Calculated properties

Within DFT-LDA, ordered In$_{0.5}$Ga$_{0.5}$Se$_{0.5}$Te$_{0.5}$ (space group P$\bar{6}$m2, no. 187) (remark: without LO-TO splitting) is found to have a highest-frequency Γ mode without LO–TO splitting of 278 cm^-1.

hcp silver (space group P6$_3$/mmc, no. 194) (+3% biaxial (0001) strain at constant perpendicular cell length) was studied in PBE+D3(BJ), where its lowest q = 0 optical phonon frequency ν$_{opt}$ (minus sign if imaginary) equals 71.42 cm^-1.

Within GGA-PBEsol, LaPt$_2$GeSn (space group Pmm2, no. 25) is found to have a unit-cell edge length a of 4.468 Å, a b-axis lattice constant of 4.478 Å, a lattice parameter c of 10.34 Å, a volumetric mass density of 11.57 g/cm³, a mean NN distance of 2.707 Å and a shortest Ge nearest-neighbour distance of 2.456 Å.

Within WC, FeCo (space group Pm$\bar{3}$m, no. 221) (+2% uniaxial deformation along [111]) is found to have a magnetic moment per atom of 2.22 μ_B/atom. Measurements on unstrained FeCo (CuZn type, Pm-3m) find a saturation moment per atom of 2.35 μB (0 K, ordered state).

YPd3N2I2 (space group Cc) (-3% biaxial strain in the (001) plane) was studied in vdW-DF-C09, where its calculated band gap E$_g$ equals 0.00 eV.

tetragonal tungsten disilicide was studied in GGA-PBE, where its atomic volume equals 13.7 Å^3/atom. Experimentally, WSi2 (I4/mmm) has a volume of 13.48 Å³/atom (diffraction).

Within GFN1-xTB (tight binding), NbW2MoSe8 (space group Pmm2) is found to have a lowest q = 0 optical phonon frequency ν$_{opt}$ (minus sign if imaginary) of 18.39 cm^-1.

lithium antimonide (space group P4/mmm, no. 123) was studied in DFT-LDA, where its electronic density of states near the Fermi level (within about 0.2 eV) equals 0.448 states/eV per atom and its Fermi-surface average of v$_F$ equals 5.620 10⁵ m/s.

Within GLLB-SC, HT-LCO (-1.5% isotropic strain within the (11$\bar{2}$0) plane) is found to have a calculated band gap E$_g$ of 2.52 eV.

LuSBr (space group Pmmn) was studied in rev-vdW-DF2, where its calculated band gap E$_g$ equals 2.75 eV.

Al$_3$Ga$_3$PAs$_5$ (space group P3m1, no. 156) was studied in DFT-LDA, where its bulk elastic modulus equals 78 GPa.

VSi2 (space group I4/mmm) (on the lattice of MoSi2) was studied in GGA-PBEsol, where its lowest q = 0 optical phonon frequency ν$_{opt}$ (minus sign if imaginary) equals 269.1 cm^-1.

Cd$_6$SeTe$_5$ (space group Cmmm, no. 65) was studied in PET-MAD-S 1.6 (machine-learned potential) (remark: without LO-TO splitting), where its highest-frequency Γ mode without LO–TO splitting equals 140 cm^-1.

GeSiCSn (space group P$\bar{4}$m2, no. 115) was studied in DFT-LDA, where its electronic density of states near the Fermi level (within about 0.2 eV) equals 0.206 states/eV per atom.

bismuth(III) sulfide (space group R$\bar{3}$m, no. 166) (+2% uniaxial deformation along [11$\bar{2}$0]) was studied in PBE+D3(BJ), where its atomic volume equals 25.6 Å^3/atom. In the lab, unstrained Bi2S3 (Pnma) shows a volume of 24.91 Å³/atom (diffraction).

Within r²SCAN, In2GaSb2As (space group Imm2) (remark: without LO-TO splitting) is found to have a highest-frequency Γ mode without LO–TO splitting of 219 cm^-1.